In4GaP2Sb3 in No. 160, +2% biaxial strain in the (0001) plane, other dimensions held
functional: DFT-PBEsol
elastic strain energy: 8.637 meV per atom
average in-plane normal stress (+ tensile, − compressive): 2.235 GPa

Hf2PtS6 in No. 164, +1% uniaxial strain along [11-20]
functional: r²SCAN50+SOC
theoretical band gap: 3.89 eV

HfNb3Ru2Zn2 in No. 107
functional: DFT-HSE06
formation enthalpy: -0.21 eV/atom

Hf3Si4C7 in No. 160
functional: AM05
theoretical smallest direct gap: 0.984 eV

SrCaLa2Pd4As4 in C2/m
functional: DFT-r2SCAN
formation enthalpy: -1.26 eV/atom

TaAu in No. 129
functional: EAM (force field)
remark: doubtful: it relaxed to a cell whose proportions differ from the given one's by over 8%; without LO-TO splitting
ω_max(Γ): 136 cm⁻¹

NaScBi2O6 in No. 146, -3% biaxial strain in the (0001) plane
functional: DFT-PBEsol
min. optical phonon freq. at Γ (imag. as negative): 110.9 cm⁻¹

TaV5Se4 in No. 65
functional: HISS
remark: doubtful: it includes the strain energy of another functional's geometry
energy relative to the composition-weighted average of Ta3Se2 and V3Se2 in their I4/mmm forms: -3.462 meV per atom

chalcopyrite AgGaS2 in I-42d, +3% biaxial strain in the (110) plane
functional: DFT (LDA)
min. optical phonon freq. at Γ (imag. as negative): 39.97 cm⁻¹

BaCa2MgSi2O8 in No. 147
functional: DFT-PBEsol
remark: without LO-TO splitting
ω_max(Γ): 984 cm⁻¹

La2CdSi2 in Immm
functional: DFT-r2SCAN
D_calc: 5.913 g/cc
average distance from each atom to its closest neighbor: 2.799 angstrom
lattice parameter a: 4.419 angstrom
lattice constant b: 6.053 angstrom
c lattice constant: 9.373 angstrom
average distance from the Cd site to its 4 nearest neighbors: 2.872 angstrom

HfO2 in No. 31
functional: G0W0+BSE
photon energy of the first optically allowed exciton resonance: 5.527 eV
index of refraction at 589 nm (excitons included): 2.208
measured: HfO2 (phase not stated): refractive index 1.95 (infrared)

PtGe4S2Se3 in R3m
functional: HSEsol
electronic density of states near the Fermi level (within about 0.2 eV): 0.313 states/eV per atom

anhydrite (CaSO4) in No. 63
functional: PET-MAD-S 1.6 (machine-learned potential)
volume per atom: 12.7 Å3/atom
measured: volume 12.73 Å³/atom (diffraction)

Hf2SnS4Se2 in No. 164, +1.8% shear strain between [0001] and [1-100]
functional: DD-r²SCANH
theoretical smallest direct gap: 2.009 eV

SiGe4 in No. 160
functional: HISS
theoretical band gap: 1.23 eV
measured: Ge0.8Si0.2 (alloy, Fd-3m): band gap 0.86 eV (single crystal)